{"compound": "tetragonal Fe1 Se1", "space_group": "P4/nmm", "system": "+1.5% uniaxial deformation along [110]", "method": "rev-vdW-DF2", "remark": "doubtful", "electronic density of states near the Fermi level (within about 0.2 eV) [states/eV per atom]": 0.736, "average band velocity magnitude at EF [10⁵ m/s]": 2.466, "energy relative to the unstrained structure [meV per atom]": 1.783, "applied uniaxial stress (σ > 0 for tension) [GPa]": 2.065}
{"compound": "6R-CaSi2", "space_group": "R-3m", "method": "PBEsol", "volume per atom [Å^3/atom]": 21, "observed": "CaSi2 (P-3m1): volume = 22.25 Å³/atom (diffraction)"}
{"compound": "RuCu9Al2", "space_group": "P-3m1", "system": "at 10 GPa", "method": "r²SCAN", "electronic density of states near the Fermi level (within about 0.4 eV) [states/eV per atom]": 0.434}
{"compound": "Ti3PtSi4", "space_group": "Pm", "system": "-1% biaxial strain in the (001) plane", "method": "PET-OMAD-S (machine-learned potential)", "volume per atom [Å^3/atom]": 14}
{"compound": "MgCdTe2", "space_group": "P3m1", "system": "+1.5% biaxial strain in the (0001) plane, other dimensions held", "method": "WC", "conduction-band effective mass [m0]": 0.10}
{"compound": "SrAl2TiO6", "space_group": "R32", "method": "PBEsol", "volume per atom [Å^3/atom]": 10}
{"compound": "InGaAs2", "space_group": "R-3m", "method": "PW91+SOC", "electronic density of states near the Fermi level (within about 0.2 eV) [states/eV per atom]": 0.561, "average band velocity magnitude at EF [10⁵ m/s]": 7.381}
{"compound": "Sc2InN3", "space_group": "P-3m1", "system": "at 4.5 GPa", "method": "PBE", "lowest Γ-point phonon frequency excluding acoustic modes (imaginary reported as negative) [1/cm]": 120.3, "mean high-frequency relative permittivity": 9.435, "n∞ (orientational average)": 3.072, "refractive index difference ne − no": -0.057}
{"compound": "hexagonal B1 Ga1 N1 P1", "space_group": "P-6m2", "method": "PET-OMAD-S+D3(BJ) (machine-learned potential)", "E_f [eV per atom]": -0.1}
{"compound": "monoclinic Pt1 Se8 Sn2 Zr1", "space_group": "C2/m", "system": "[001]–[010] shear strain: +4.5%", "method": "LDA", "remark": "doubtful: the gap is so narrow that the bands may be crossed or inverted", "theoretical lowest direct band-gap energy E_dir [eV]": 0.188}
{"compound": "rhombohedral Co1 Ge4 Ni1", "space_group": "R-3m", "method": "SevenNet-l3i5 (machine-learned potential)", "lowest Γ-point phonon frequency excluding acoustic modes (imaginary reported as negative) [1/cm]": 50.58}
{"compound": "GeSiO4", "space_group": "P-421m", "system": "+2% biaxial strain in the (001) plane, other dimensions held", "method": "PBEsol", "conduction-band effective mass [m0]": 0.32}
{"compound": "rhombohedral Al3 As3 Ga2 P2", "space_group": "R3m", "system": "+1% uniaxial deformation along [1-100]", "method": "MACE-MPA-0+D3(BJ) (machine-learned potential)", "energy relative to the unstrained structure [meV per atom]": 0.704, "applied uniaxial stress (σ > 0 for tension) [GPa]": 1.045}
{"compound": "orthorhombic Al1 Cu1 Ru2", "space_group": "Pmn21", "system": "(001) biaxial strain, ε = +3%", "method": "PBEsol", "volume per atom [Å^3/atom]": 13}
{"compound": "BiSc3O6", "space_group": "R3", "method": "SevenNet-0+D3(BJ) (machine-learned potential)", "remark": "without LO-TO splitting", "maximum zone-center phonon frequency (no LO-TO splitting) [1/cm]": 627}
{"compound": "tetragonal Co1 Fe1 Li2 O4", "space_group": "I-4m2", "method": "HSE06", "net magnetic moment μ [Bohr magnetons per atom]": 0.6}
{"compound": "monoclinic Fe1 O8 Si2 Zn3", "space_group": "P21/c", "method": "PBE+U", "a-axis lattice constant [angstrom]": 4.876, "lattice parameter b [angstrom]": 10.47, "c lattice constant [angstrom]": 7.751, "angle β between the conventional lattice vectors a and c [degrees]": 128.1}
{"compound": "cubic Fe1 Ga1", "space_group": "Pm-3m", "method": "r²SCAN", "net magnetic moment μ [Bohr magnetons per atom]": 1.1}
{"compound": "Ni12CdAl3", "space_group": "P4/mmm", "method": "PET-OMat-S (machine-learned potential)", "G_VRH [GPa]": 71.88, "isotropic Young's modulus in the Voigt–Reuss–Hill (VRH) scheme [GPa]": 189.4, "elastic stiffness c11 [GPa]": 224.9, "elastic stiffness c12 [GPa]": 146.1, "elastic stiffness c13 [GPa]": 148.1, "elastic stiffness c33 [GPa]": 223.9}
{"compound": "orthorhombic Hf1 N3 Nb1 Ti1", "space_group": "Cmmm", "method": "r²SCAN", "remark": "doubtful: it includes the strain energy of another functional's geometry", "ΔE relative to the I4mm configuration [meV per atom]": 12.05}
{"compound": "HfZr2O6", "space_group": "C2", "system": "-3% uniaxial strain along [001]", "method": "PBE", "volume per atom [Å^3/atom]": 25}
{"compound": "smithsonite (ZnCO3)", "space_group": "R-3c", "system": "at 10 GPa", "method": "PBE", "theoretical band-gap energy [eV]": 3.8}
{"compound": "LuIn3", "space_group": "Pm-3m", "system": "-3.6% biaxial strain in the (001) plane", "method": "PBEsol", "crystal density [g/cm³]": 9.820, "average nearest-neighbor distance [angstrom]": 3.075, "minimum first-shell distance around Lu [angstrom]": 3.075, "maximum first-shell Lu–neighbour separation r_max [angstrom]": 3.182, "perpendicular strain ε⊥ along the (001) normal [%]": 3.006}
{"compound": "orthorhombic Ge1 O8 Sn3", "space_group": "Immm", "system": "+0.75% uniaxial deformation along [010]", "method": "PBE", "theoretical band-gap energy [eV]": 0.7}
{"compound": "trigonal Ge2 In1 Sb1 Te5", "space_group": "P3m1", "method": "rev-vdW-DF2", "crystal density [g/cm³]": 6.356, "average nearest-neighbor distance [angstrom]": 2.969, "a-axis lattice constant [angstrom]": 4.271, "c lattice constant [angstrom]": 16.86, "mean In-site bond distance (CN = 6) [angstrom]": 3.028, "observed": "Ge2 In1 Sb1 Te5 (trigonal, P-3m1): density = 6.4356 g/cm³ (X-ray density from lattice parameters)"}
{"compound": "tetragonal Hf1 O6 Pb2 Ti1", "space_group": "P4mm", "method": "r²SCAN", "theoretical lowest direct band-gap energy E_dir [eV]": 3.296}
{"compound": "orthorhombic Mg1 O2 Zn1", "space_group": "Pmc21", "system": "+3% uniaxial deformation along [100]", "method": "HSE06", "theoretical lowest direct band-gap energy E_dir [eV]": 3.793, "observed": "Mg1 O2 Zn1 (alloy, P63mc): band gap = 4.5 eV (film)"}
{"compound": "parkerite-type Pd3Bi2Se2", "system": "+2% (100) biaxial strain, out-of-plane dimension fixed", "method": "PBE", "average nearest-neighbor distance [angstrom]": 2.609, "minimum first-shell distance around Se [angstrom]": 2.488, "maximum first-shell Se–neighbour separation r_max [angstrom]": 2.489}
{"compound": "Li2PbO3", "space_group": "C2/c", "method": "PET-MAD-S 1.6 (machine-learned potential)", "volume per atom [Å^3/atom]": 11}
{"compound": "tetragonal Te5 Tl2", "space_group": "I4/m", "system": "(110) biaxial strain, ε = -0.8%", "method": "PBEsol", "c lattice constant [angstrom]": 7.324, "crystal density [g/cm³]": 7.540, "average nearest-neighbor distance [angstrom]": 2.908, "minimum first-shell distance around Tl [angstrom]": 2.890, "maximum first-shell Tl–neighbour separation r_max [angstrom]": 2.894, "perpendicular strain ε⊥ along the (110) normal [%]": 0.337}
{"compound": "orthorhombic perovskite LaYO3", "system": "Pnma starting geometry", "method": "MACE-MPA-0 (machine-learned potential)", "E − E(Cm) [meV per atom]": -19.61}
{"compound": "tetragonal Au8 O3 S1", "space_group": "P-42m", "system": "(001) biaxial strain, ε = +0.8%", "method": "PW91", "theoretical band-gap energy [eV]": 0.5}